Calculated properties

| Compound | Symmetry | Case | Functional | Remark | Result | measured |
|---|---|---|---|---|---|---|
| monoclinic C8H10N2 | No. 14 | under an applied pressure of 2 GPa | HSE06+D3(BJ) | - | volume 7.8 Å³ per atom | C8H10N2 (P21/c) at ambient pressure: volume = 9.35 Å³/atom (295 K, diffraction) |
| tetragonal strontium zirconium antimonide SrZrSb | No. 139 | - | MACE-MPA-0 (machine-learned potential) | - | volume 29.4 Å³ per atom | - |
| hexagonal indium gold aluminum germanide In3AuAl3Ge2 | No. 189 | - | HSE06 hybrid DFT | - | volume 20.1 Å³ per atom | - |
| trigonal SrCu2GeO4 | No. 154 | - | HSE06 hybrid DFT | doubtful: it includes the strain energy of another functional's geometry | formation energy -1.61 eV per atom | - |
| monoclinic MgZnSSe | No. 6 | biaxially strained by +1.6% in the (001) plane | GW (G₀W₀@r2SCAN) | - | calculated band gap 3.59 eV | - |
| hexagonal CaCdOS | No. 186 | uniaxial [0001] strain of +0.5% | r2SCAN meta-GGA | - | calculated smallest direct gap 2.199 eV | - |
| LaFeCN | P4/nmm | - | OFR2 | - | volume 12.0 Å³ per atom | - |
| tetragonal Mg8S3Se4Te | No. 123 | - | PET-OMat-S (machine-learned potential) | - | bulk modulus 60 GPa | - |
| tetragonal Ti4CoCu intermetallic | No. 123 | (110) in-plane biaxial strain of +1%, no out-of-plane cell relaxation | SCAN+rVV10 | - | density of states within about 0.2 eV of the Fermi level 0.607 states/eV per atom; spin polarisation near the Fermi level -0.19 %; largest spin moment on one atom 1.173 μB | - |
| Ag3SeH | Pm-3m | - | PET-MAD-S 1.6 (machine-learned potential) | - | formation energy 0.08 eV per atom | - |
| tetragonal TiAg intermetallic | No. 123 | - | HSE06 hybrid DFT | - | density of states within about 0.2 eV of the Fermi level 1.035 states/eV per atom; mean Fermi velocity 4.546 10⁵ m/s; elastic constant C11 50.96 GPa; elastic constant C12 195.0 GPa; elastic constant C13 98.82 GPa; elastic constant C33 164.9 GPa | - |
| tetragonal BIT | - | under an applied pressure of 7.5 GPa | PET-MAD-S 1.6 (machine-learned potential) | - | volume 11.9 Å³ per atom | Bi4Ti3O12 (Fmmm) at ambient pressure: volume = 12.97 Å³/atom (diffraction) |
| BaYBS4 | C2/m | - | r2SCAN meta-GGA | - | formation energy -1.78 eV per atom | - |
| orthorhombic In2TeSe | No. 69 | biaxially strained by -2.25% in the (010) plane | r2SCAN meta-GGA | - | energy relative to the unstrained cell 6.049 meV/atom; mean in-plane stress, positive in tension -1.406 GPa | - |
| alpha-tungsten monocarbide | - | - | r2SCAN meta-GGA | - | reflectance at 589 nm 43.95 %; refractive index at 589 nm 4.621; extinction coefficient at 589 nm 1.175; refractive index at 193 nm 2.474; extinction coefficient at 193 nm 2.011 | - |
| rhombohedral Co3Ga2In2 intermetallic | No. 166 | biaxially strained by +1.5% in the (10-10) plane | r2SCAN meta-GGA | - | lattice constant c 19.95 Å; density 8.617 g/cm³; mean distance to the nearest neighbour 2.460 Å; shortest distance from In to its first shell of neighbours 2.554 Å; longest distance from In to its first shell of neighbours 3.200 Å; strain normal to the (10-10) plane -1.212 % | - |
| PtNi2Sn4 | R-3m | - | PBEsol+DMFT | - | largest lasting moment of a d shell in the paramagnet 0.041 μB; largest instantaneous moment of a d shell 0.958 μB; mass enhancement of the quasiparticles 1.112 | - |
| CoAl2 | I4/mmm | - | DFT-LDA | - | bulk modulus 160 GPa | - |
| tetragonal Co4PtPd2Ni3 intermetallic | No. 99 | under an applied pressure of 15 GPa | r2SCAN meta-GGA | - | net magnetic moment 1.06 μB per atom | - |
| rhombohedral strontium titanium hydride SrTiH4 | No. 166 | under an applied pressure of 8 GPa | r2SCAN meta-GGA | - | density of states within about 0.2 eV of the Fermi level 0.295 states/eV per atom | - |
| rhombohedral CsIF2 | No. 166 | - | WC | - | mean electron effective mass 0.93 electron masses | - |
| rhombohedral Mo7Co intermetallic | No. 166 | - | DFT-LDA | not the ground state; doubtful: it includes the strain energy of another functional's geometry | formation energy 0.13 eV per atom | - |
| orthorhombic ZnGaNO | No. 29 | uniaxial [100] strain of -3% | HSE06 hybrid DFT | - | calculated band gap 2.62 eV | - |
| orthorhombic C2N2Te3 | No. 62 | - | r2SCAN+D3(BJ) | - | volume 25.6 Å³ per atom | - |